| formula | space group | system | theory | remark | top zone-centre optical mode [cm-1] | measured |
|---|---|---|---|---|---|---|
| Na2TaNbO6 | Pmm2 | - | MACE-MPA-0 (machine-learned potential) | without LO-TO splitting | 880 | - |
| 4H-SiC | P63mc | +1.6% uniaxial strain along [1-100] | GGA-PBEsol | without LO-TO splitting | 902 | unstrained SiC (3-layer polytype, F-43m): highest zone-centre phonon 795 cm⁻¹ (Raman) |
| delta′-niobium(III) nitride | - | -1% (0001) biaxial strain | PET-OMat-S (machine-learned potential) | without LO-TO splitting | 649 | - |
| rhombohedral ordered Cs0.5Na0.5F | R-3m | +0.5% (0001) biaxial strain | GGA-PBE | without LO-TO splitting | 252 | - |